DFT results

compound	symmetry	experimental value	method	remark	top zone-centre optical mode [cm-1]
Na3TeF	P63/mmc	-	r2SCAN	without LO-TO splitting	322
TaRhSr2O6	P21/c	-	r2SCAN	without LO-TO splitting	840
GeRuTe	P21/c	-	r2SCAN	without LO-TO splitting	258
NaBrCl2	R-3m	-	r2SCAN	without LO-TO splitting	283
YAgTe2	P-421m	-	r²SCAN+rVV10	without LO-TO splitting	166
CsBiF6 (caesium hexafluorobismuthate)	R-3	-	r2SCAN	without LO-TO splitting	551
Na3TlF6	P-31c	-	r2SCAN	without LO-TO splitting	465
Na2H2O	R3m	-	r2SCAN	without LO-TO splitting	3730
Li4WO5	I4	-	HSE06	without LO-TO splitting	821
AlLiSiO4	P6422	-	r²SCAN+rVV10	without LO-TO splitting	1112
Ta4Pb3O13	R3m	-	HSE06	without LO-TO splitting	898
magnesium aluminium oxide spinel	Fd-3m	highest zone-centre phonon = 768 cm⁻¹ (cubic spinel, single crystal, confocal Raman)	r2SCAN	without LO-TO splitting	769
CuLuTe2	P2/m	-	r²SCAN+rVV10	without LO-TO splitting	176
TiO(C2O4)	Imm2	-	r²SCAN+rVV10	without LO-TO splitting	1663
LiHgB3O6	P21/c	-	HSE06	without LO-TO splitting	1580
ScOCl (scandium oxide chloride)	Pmmn	-	r²SCAN+D4	without LO-TO splitting	591
HgLi2OCl2	Cmc21	-	r²SCAN+rVV10	without LO-TO splitting	610
Cs2O2 (caesium peroxide)	Immm	highest zone-centre phonon = 742.5 cm⁻¹ (powder, Raman)	HSE06	without LO-TO splitting	874
spinel In5CuS8	-	In5CuS8 (thiospinel, F-43m): highest zone-centre phonon = 360 cm⁻¹ (film, 300 K, Raman)	r²SCAN+rVV10	without LO-TO splitting	369
Al3ScC3	R3m	-	r2SCAN	without LO-TO splitting	758
NaLaSe2	R-3m	-	r²SCAN+rVV10	without LO-TO splitting	184
Ba2HfZrO6	P4/mmm	-	r2SCAN	without LO-TO splitting	777
Ti(SCN)2Cl2	P-1	-	r²SCAN+D4	without LO-TO splitting	2082
Ag10Te4Br3	Cmcm	-	r2SCAN	without LO-TO splitting	178
Ge3TeI2Br2	P-3m1	-	r²SCAN+rVV10	without LO-TO splitting	194
ReNbO6	R3	-	r2SCAN	without LO-TO splitting	1033
Ca3(PO4)2 (tricalcium orthophosphate)	R-3	Ca3(PO4)2 (R-3m): highest zone-centre phonon = 1095 cm⁻¹ (powder, Raman)	r2SCAN	without LO-TO splitting	1097
InBrF2	C2/m	-	r²SCAN+rVV10	without LO-TO splitting	440
Mg(ClO2)2 (magnesium chlorite)	Ccce	-	r²SCAN+rVV10	without LO-TO splitting	860
TlHCO2 (thallous formate)	Cmcm	-	r2SCAN	without LO-TO splitting	2899
Rb2U2O7 (rubidium diuranate)	P21/c	-	r2SCAN	without LO-TO splitting	775
TaOCl2	C2/m	-	r²SCAN+rVV10	without LO-TO splitting	461